First-principles data

DFT (LDA) run on AlTaO4 (Cmmm) finished: average volume per atom = 10 Å^3/atom [observed: AlTaO4 (C2/m): volume 11.73 Å³/atom (diffraction)]
SevenNet-0+D3(BJ) (machine-learned potential) run on ordered Hf₀.₅Zr₀.₅O₂ (Cmmm), under an applied pressure of 8 GPa finished: average volume per atom = 12 Å^3/atom